Within PBE, Al5 As6 In1 (space group P31m) is found to have a lowest optical-branch frequency at the BZ center (negative for an imaginary mode) of 61.68 cm-1, a ⟨ε∞⟩ of 10.11 and a zero-frequency electronic refractive index (directional average) of 3.180.
Within PBEsol, Ag2 Co9 Cu1 (space group Pm) (+3% shear strain between [100] and [010]) is found to have an electronic density of states near the Fermi level (within about 0.4 eV) of 0.966 states/eV per atom, a spin polarization P close to the Fermi level of -61.01 %, a highest spin magnetic moment among all atomic sites of 1.681 μ_B, an elastic strain energy of 2.457 meV per atom and a shear stress τ of 2.228 GPa.
K1 Li1 O6 Ta2 (space group R3) was studied in SevenNet-l3i5 (machine-learned potential), where its enthalpy of formation equals -2.64 eV/atom.
Within PBEsol, CsCl-type GdCd (on the lattice of TmCd) is found to have an electronic density of states near the Fermi level (within about 0.2 eV) of 1.075 states/eV per atom, an average Fermi velocity of 3.038 10⁵ m/s, a spin polarization P close to the Fermi level of 10.51 % and a highest spin magnetic moment among all atomic sites of 6.960 μ_B.
Within LDA, Fe1 P2 S6 V1 (space group C2) (remark: doubtful: it includes the strain energy of another functional's geometry) is found to have an enthalpy of formation of -0.44 eV/atom.
TaAl3 (space group Cmmm) was studied in r2SCAN, where its electronic density of states near the Fermi level (within about 0.2 eV) equals 0.448 states/eV per atom and its average Fermi velocity equals 5.860 10⁵ m/s.
N5 Ti4 V1 (space group R-3m) (+0.75% biaxial strain in the (11-20) plane) was studied in PBEsol, where its electronic density of states near the Fermi level (within about 0.2 eV) equals 0.457 states/eV per atom, its elastic strain energy equals 1.972 meV per atom and its half-trace of the in-plane stress tensor (compression negative) equals 4.634 GPa.
Within GFN1-xTB (tight binding), C1 Si7 (space group P-43m) is found to have a mean atomic volume of 18.9 Å³ per atom.
Within GLLB-SC, Al1 In2 P3 (space group I-4m2) is found to have an electron band mass of 0.14 m0.
Zn3S2Se (space group I-4m2) (-1.5% biaxial strain in the (001) plane) was studied in WC, where its mean atomic volume equals 19.9 Å³ per atom.
Within PBE+D3(BJ), wurtzite ZnSe (space group P63mc) is found to have an incompressibility of 63 GPa. Experiment gives ZnSe (F-43m) a bulk modulus of 62.4 GPa.
Ba1 O6 Pb1 Sr1 Zr1 (space group Pmm2) was studied in PBE, where its electron band mass equals 0.34 m0.
Within r2SCAN, Ba2 La1 O6 Ru1 (space group C2/m) is found to have an enthalpy of formation of -2.71 eV/atom.
Within BLYP+D3, Cd2 Mg2 O7 Zn3 (space group R3m) (+1.2% biaxial strain in the (0001) plane) is found to have a mean atomic volume of 14.0 Å³ per atom.
Within PBE+D3(BJ), W2Se3Te (space group Imm2) (-3.6% biaxial strain in the (010) plane) is found to have a calculated Eg^dir of 0.810 eV.
A nanosheet of Hf2 Se6 V1 (+2.4% biaxial strain in its plane) was studied in PBEsol, where its net spin moment equals 0.13 μ_B/atom.